First-principles data

Task: estimate the AM05 result for Y4N2S2Se (C2/m) (remark: doubtful: it includes the strain energy of another functional's geometry).
Answer: E$_{form}$ -2.04 eV atom⁻¹

Q: What does HSE06+D3 give for Hf$_{3}$S$_{3}$Se$_{2}$Te (R3)?
A: The volume is 25.2 Å3/atom.

Task: estimate the HSE06 result for MgPdGa (I4mm).
Answer: calculated bandgap energy 0.00 eV

Q: What does PBEsol give for La3AgSnSe7 (P63)?
A: The a-axis lattice constant is 10.75 Å and the c is 6.180 Å.
Experimentally, La3AgSnSe7 (P63) has a = 10.805, c = 6.245 Å (single crystal, single-crystal X-ray diffraction).